Computed values

cubic BAs [F-43m], +2.4% biaxial strain in the (110) plane, other dimensions held; GW (G₀W₀@PBE); calculated smallest valence-to-conduction band gap at the same k-point 3.696 eV [observed: unstrained BAs (zinc blende, F-43m): smallest direct gap 4.12 eV (300 K, spectroscopic ellipsometry)]
fluorite-type PtAl2 [Fm-3m]; DFT-PBEsol; DOS within ~0.2 eV of E_F 0.391 states/eV per atom; average Fermi velocity 10.03 10⁵ m/s; Voigt–Reuss–Hill shear modulus 41.50 GPa; E_Hill 113.3 GPa; C11 187.1 GPa; C12 116.6 GPa
ordered LiMg0.5Zn0.5As [No. 115]; DFT-PBEsol; volume 18.2 A^3/atom
Ga [No. 64], under +5.4% shear between [010] and [001]; DFT-PBEsol; electrical resistivity at 300 K 13.2 μΩ-cm [observed: unstrained Ga (Cmce): resistivity 15.2 μΩ cm (298 K)]
Ga2AlN3 [I-4m2], on the lattice of In2AlN3; DFT-PBE; direction-averaged hole mass m_h (harmonic mean) 0.246 m_0
ordered Al0.5Ga0.5N [No. 166]; DFT-PBEsol; C33 591.0 GPa; C44 148.5 GPa; Poisson's ratio (Hill) 0.209; longitudinal sound speed in the polycrystalline material 9.136 km s⁻¹; S-wave velocity of the polycrystalline material 5.543 km s⁻¹; θ_D from elastic constants 882.0 K
rutile MgF2 [No. 136]; GW (G₀W₀@PBE); calculated band-gap energy 11.32 eV [observed: band gap 12.2 eV]
B1 ScSb, at a pressure of 4.5 GPa; DFT-PBEsol; bulk modulus K 89 GPa [observed: ScSb (Fm-3m): bulk modulus 58 GPa (powder, synchrotron X-ray diffraction under pressure)]
rock-salt PbTe [Fm-3m], at 2 GPa; DFT (LDA); calculated band-gap energy 0.48 eV [observed: PbTe (rock salt, Fm-3m) at ambient pressure: band gap 0.31 eV (300 K)]
niobium titanium carbide Nb2TiC3 [No. 164]; SevenNet-0 (machine-learned potential); lowest zone-center optical phonon frequency (negative if imaginary) 99.25 1/cm
rock-salt SrSe [No. 225]; DFT-PBE; bulk modulus K 41 GPa [observed: bulk modulus 45 GPa]
Ca3Tl2Cd [P-3m1]; optB88-vdW; longitudinal sound speed in the polycrystalline material 3.085 km s⁻¹; S-wave velocity of the polycrystalline material 1.750 km s⁻¹; θ_D from elastic constants 188.8 K